{"formula": "GeTiCSn", "sg": "P3m1", "xc": "MACE-MPA-0 (machine-learned potential)", "remark": "doubtful: it relaxed to a cell whose proportions differ from the given one's by over 8%", "volume per atom [Å³ per atom]": 19.0}
{"formula": "orthorhombic Sb2TiAlO6", "sg": "Pmm2, orthorhombic", "case": "under an applied pressure of 5 GPa", "xc": "PET-OMat-S (machine-learned potential)", "volume per atom [Å³ per atom]": 12.0}
{"formula": "rhombohedral Fe2BiMnO6", "sg": "R3, rhombohedral", "case": "under an applied pressure of 3 GPa", "xc": "DFT (PBE)", "volume per atom [Å³ per atom]": 11.3}
{"formula": "spinel zinc indate", "sg": "Fd-3m, cubic", "xc": "DFT (PBEsol)", "volume per atom [Å³ per atom]": 12.6}
{"formula": "WP", "sg": "P-6m2", "case": "-1.5% biaxial strain in the (0001) plane", "observed": "unstrained WP (Pnma): volume 14.39 Å³/atom (diffraction)", "xc": "DFT (PBEsol)", "volume per atom [Å³ per atom]": 14.0}
{"formula": "orthorhombic InSc6N7", "sg": "Immm, orthorhombic", "case": "-1.5% axial strain in the [010] direction", "xc": "DFT (PBE)", "volume per atom [Å³ per atom]": 11.7}
{"formula": "tetragonal GeSiO4", "sg": "I-4, tetragonal", "xc": "MACE-MPA-0 (machine-learned potential)", "volume per atom [Å³ per atom]": 16.3}
{"formula": "CoFe", "sg": "R-3m", "case": "at 7.5 GPa", "observed": "CoFe (Pm-3m) at ambient pressure: volume 11.66 Å³/atom (diffraction)", "xc": "DFT (PBE)", "volume per atom [Å³ per atom]": 10.9}
{"formula": "tetragonal In5PAs4", "sg": "I-4, tetragonal", "case": "(001)-plane biaxial strain: +2%", "xc": "DFT (PBEsol)", "volume per atom [Å³ per atom]": 28.1}
{"formula": "rhombohedral LaBiO3", "sg": "R3c, rhombohedral", "xc": "DFT (PBEsol)", "volume per atom [Å³ per atom]": 16.6}
{"formula": "tetragonal NbZrSr2O6", "sg": "P4/mmm, tetragonal", "case": "initial space group P4mm", "xc": "r2SCAN meta-GGA", "volume per atom [Å³ per atom]": 13.7}
{"formula": "Rb2Sn2Cl3I3", "sg": "Pmmm", "case": "at 0.5 GPa", "xc": "DFT (PBEsol)", "volume per atom [Å³ per atom]": 39.0}
{"formula": "orthorhombic Si3GeSn2", "sg": "Imm2, orthorhombic", "case": "(001)-plane biaxial strain: +1%", "xc": "r2SCAN meta-GGA", "volume per atom [Å³ per atom]": 25.3}
{"formula": "tetragonal W2Hf2CaS6", "sg": "P4/mmm, tetragonal", "case": "under an applied pressure of 10 GPa", "xc": "DFT (PBEsol)", "volume per atom [Å³ per atom]": 17.4}
{"formula": "orthorhombic Ge2Sn3O10", "sg": "Cmmm, orthorhombic", "xc": "r2SCAN meta-GGA", "volume per atom [Å³ per atom]": 10.9}
{"formula": "tetragonal Zn2MnLa", "sg": "P4/mmm, tetragonal", "case": "-3% axial strain in the [100] direction", "xc": "CHGNet 0.3.0 (machine-learned potential)", "volume per atom [Å³ per atom]": 20.0}
{"formula": "tetragonal In2PN", "sg": "P-4m2, tetragonal", "xc": "DFT (PBEsol)", "volume per atom [Å³ per atom]": 19.9}
{"formula": "tetragonal HgCd2SeTe2", "sg": "I-4m2, tetragonal", "xc": "Stillinger-Weber (force field)", "volume per atom [Å³ per atom]": 31.7}
{"formula": "trigonal ZrSSe", "sg": "P3m1, trigonal", "xc": "r²SCAN+rVV10", "volume per atom [Å³ per atom]": 24.3}
{"formula": "orthorhombic InAgCs2Br3Cl3", "sg": "Cmcm, orthorhombic", "xc": "r2SCAN meta-GGA", "volume per atom [Å³ per atom]": 31.9}
{"formula": "cubic GaIrCu2", "sg": "Fm-3m, cubic", "case": "under an applied pressure of 5 GPa", "xc": "PET-OMAD-S (machine-learned potential)", "volume per atom [Å³ per atom]": 12.4}
{"formula": "trigonal Nb2TaHf3C6", "sg": "P-3m1, trigonal", "case": "(11-20)-plane biaxial strain: -1.2%", "xc": "PET-MAD-S 1.6 (machine-learned potential)", "volume per atom [Å³ per atom]": 11.5}
{"formula": "rhombohedral ZnHg6SeTe6", "sg": "R3m, rhombohedral", "case": "+2% axial strain in the [0001] direction", "xc": "Stillinger-Weber (force field)", "volume per atom [Å³ per atom]": 32.1}
{"formula": "KAgCl2", "sg": "P-3m1", "xc": "DFT-LDA", "volume per atom [Å³ per atom]": 23.3}